First-principles data

crystal  space group  case  method  remark  result  measured
In₂LaMgZn  I-4m2  neutral vacancy on the In sublattice, 25-site supercell, all Δμ = 0 relative to the elemental phases  DFT (PBEsol)  -  energy of formation 0.74 eV  -
(010) Al₆NiTi surface  C2/m  5.9 Å thick layer  PET-OMat-S (machine-learned potential)  -  surface energy per unit area 1.28 J m⁻²  -
CaO₂Y₂  I4/mmm  -  DFT (PBEsol)  -  V/N 25.4 A^3/atom  -
AlGa₅N₃Sb₃  Cm  -  MACE-MPA-0 (machine-learned potential)  -  B0 57 GPa  -
(10-10) C14 Ru₂Y surface  -  9.0 Å thick layer  PET-OMat-S (machine-learned potential)  -  surface energy per unit area 1.64 J m⁻²  -
(010) C₃Mo₂W₄ surface  Cm  9.0 Å thick layer  HSE06 hybrid DFT  -  WF 4.68 eV  -
GaInS₅Te  P1  -  HSE06 hybrid DFT  -  calculated band gap 2.86 eV  -
(110) CrPd₃Ti₄ surface  P4/mmm  10.3 Å thick layer  r2SCAN meta-GGA  -  magnetization M 0.45 Bohr magnetons per atom  -
FeSi₂  Cmce  Li incorporated on the Si sublattice (site 1 of 2), substituted fraction x = 1/16  BEEF-vdW  doubtful: the moment doesn't fit the electron count, so bands are partly filled on this k-mesh  net spin magnetic moment per cell 1.477 μB; maximum local spin moment 0.920 μB  -
Al₂O₆W  P-31m  neutral vacancy on the Al sublattice, periodic cell with 27 atoms  r2SCAN meta-GGA  -  net spin magnetic moment per cell 3 μB; maximum local spin moment 0.444 μB  -
Ni₂RhSc₄Zn  R-3m  Cd incorporated on the Zn sublattice, substituted fraction x = 1/4  r2SCAN meta-GGA  -  density of states N(E) averaged over approximately EF ± 0.4 eV 0.621 states/eV per atom  -
Co₂Si  Pnma  Mn incorporated on the Co sublattice (site 1 of 2), substituted fraction x = 1/16  MACE-MPA-0 (machine-learned potential)  -  substitution energy -0.12 eV  -
Al₃CuNi  R3m  neutral vacancy on the Al sublattice (next to 6 Al, 3 Cu and 3 Ni), periodic cell with 35 atoms  r2SCAN meta-GGA  -  density of states N(E) averaged over approximately EF ± 0.4 eV 0.378 states/eV per atom  -
Au₇Ge₂In  I4/mmm  -  MACE-MPA-0 (machine-learned potential)  -  min. optical phonon freq. at Γ (imag. as negative) 20.87 cm^-1  -
beta-InSe  -  -  HSE06+D3(BJ)  -  calculated largest gap near EF 1.247 eV; calculated electronic gap between occupied and empty levels 1.247 eV  band gap = 1.34 eV (12 K, photoluminescence)
N₆Nb₃Ta₂V  P-6m2  Sn incorporated on the Nb sublattice (site 2 of 2), substituted fraction x = 1/12  PET-MAD-S 1.6 (machine-learned potential)  -  substitution energy 5.04 eV  -
Mo₅NbW₂  I4/mmm  neutral Mo-on-Nb antisite defect, periodic cell with 32 atoms  DFT (PBEsol)  -  density of states N(E) averaged over approximately EF ± 0.4 eV 0.532 states/eV per atom  -
NiTi₂W  Fm-3m  Zr incorporated on the Ti sublattice, substituted fraction x = 1/16  DFT (PBEsol)  -  density of states N(E) averaged over approximately EF ± 0.4 eV 0.688 states/eV per atom  -
NTi  -  Pd incorporated on the Ti sublattice, 6.25% Pd doping  r2SCAN meta-GGA  -  lattice constant a 4.254 angstrom; average distance from the dopant site to its 6 nearest neighbors 2.244 angstrom; volume change per atom 1.541 %  -
(11-20) C₂GaTa₄Zn surface  P-6m2  7.7 Å thick layer  HSE06 hybrid DFT  doubtful: it includes the strain energy of another functional's geometry  surface energy per unit area 2.85 J m⁻²  -
FePd3Cu  Cmcm  (010) surface, 8.9 Å film  r2SCAN meta-GGA  -  WF 4.77 eV  -
Ga₅InSe₅Te  Cm  -  PBEsol+D3  -  mh* (harmonic average over directions) 0.242 m0  -
CSi₁₁  Pmm2  Sn incorporated on the Si sublattice (site 5 of 7), substituted fraction x = 1/44  HSE06 hybrid DFT  -  calculated largest gap near EF 0.228 eV; calculated electronic gap between occupied and empty levels 0.228 eV  -
Ga₄In₂S₃Te₃  -  I incorporated on the Te sublattice (next to 3 Ga) in a sheet, substituted fraction x = 1/9  DFT-LDA  doubtful  WF 4.41 eV  -